rigid-ion Morse (force field) predicts that ZnCa₄O₅ (I4) has an average volume per atom of 12.8 Å³/atom.
SevenNet-l3i5+D3(BJ) (machine-learned potential) gives BiNO2F6 (Cmmm) (at 3 GPa) an average volume per atom of 13.2 Å³/atom.
OFR2 predicts that InTi₂N (P6₃/mmc) has an average volume per atom of 14.1 Å³/atom.
HSE06 predicts that Zr₂Si₂TeSe (P4mm) has an average volume per atom of 20.4 Å³/atom.
PBEsol predicts that Ga₂In₃AsSb₄ (R3m) (-1.5% uniaxial strain along [0001]) has an average volume per atom of 30.7 Å³/atom.
rVV10 predicts that SnPb₂Br₆ (R-3m) (at 4 GPa) has an average volume per atom of 30.8 Å³/atom.
PBEsol predicts that InNi₂Nb (P4/mmm) has an average volume per atom of 14.8 Å³/atom.
revTPSS gives Al₄AsSb₃ (Amm2) (at 3 GPa) an average volume per atom of 26.5 Å³/atom.
vdW-DF gives Mg₂NH (R-3m) an average volume per atom of 13.7 Å³/atom.
r²SCAN predicts that PdPtCo₂ (P4/mmm) has an average volume per atom of 13.3 Å³/atom.
HSE06 predicts that YTeF (P4/nmm) has an average volume per atom of 25.2 Å³/atom.
MS-PBEl gives HgMgSe₂ (P3m1) an average volume per atom of 28.4 Å³/atom.
PBEsol gives AlAuZr (P-6m2) an average volume per atom of 18.1 Å³/atom.
SCAN+rVV10 predicts that RhTi₂ (I4/mmm) (-1% biaxial strain in the (100) plane) has an average volume per atom of 14.8 Å³/atom.
PBEsol predicts that Pd₆WTa (Cmmm) has an average volume per atom of 14.7 Å³/atom.
HSE06 predicts that pyrochlore V₂Lu₂O₇ (Fd-3m) has an average volume per atom of 11.0 Å³/atom.
PBEsol gives CuIrTi (Cmcm) (at 2.5 GPa) an average volume per atom of 13.6 Å³/atom.
Experimentally, YB2 (P6/mmm) has a volume of 12.12 Å³/atom (diffraction). r²SCAN predicts that AlB2-type YB₂ has an average volume per atom of 12.1 Å³/atom.
PET-OMAD-S (machine-learned potential) gives Mg2ScAl (P4/mmm) an average volume per atom of 20.3 Å³/atom.
When unstrained ZnS (16-layer polytype, P63mc) is measured, the volume is 19.78 Å³/atom (diffraction). LDA predicts that ZnS (R3m) (+4.5% biaxial strain in the (0001) plane) has an average volume per atom of 19.9 Å³/atom.
Experimentally, Ti2N (P42/mnm) has a volume of 12.37 Å³/atom (diffraction). HSE06 predicts that epsilon-Ti₂N has an average volume per atom of 12.1 Å³/atom.
PBEsol predicts that WAg2Cu (P4/mmm) has an average volume per atom of 14.9 Å³/atom.
PBEsol gives Sn2Si3Ge3 (Pm) (+2% uniaxial strain along [001]) an average volume per atom of 24.5 Å³/atom.
HISS gives AgTeF6 (Fm-3m) an average volume per atom of 20.7 Å³/atom.
When SiO2 (P3221) at ambient pressure is measured, the volume is 12.58 Å³/atom (298 K, diffraction). non-SCC DFTB (tight binding) predicts that α-quartz SiO₂ (P3₂21) (at 3 GPa) has an average volume per atom of 11.3 Å³/atom.
PBEsol gives SnAg₃F₇ (Cm) (at 4 GPa) an average volume per atom of 13.1 Å³/atom.
vdW-DF3-opt1 predicts that Ir₄Se₃SF₄ (R3m) has an average volume per atom of 16.8 Å³/atom.
PET-OMat-S (machine-learned potential) gives InAgMgTe₃ (Cm) an average volume per atom of 35.0 Å³/atom.
In experiments on Cu3N (Pm-3m), the volume is 13.87 Å³/atom (diffraction). PBEsol predicts that Cu3N (Pm-3m) has an average volume per atom of 13.4 Å³/atom.
HSE06 gives KO₂F₂ (C2/m) an average volume per atom of 17.0 Å³/atom.
PET-OMat-S (machine-learned potential) gives AlB₂PAs₂ (Imm2) (+3.6% uniaxial strain along [010]) an average volume per atom of 16.4 Å³/atom.
r²SCAN gives ZnCdMg₂Te₄ (I-42m) an average volume per atom of 32.8 Å³/atom.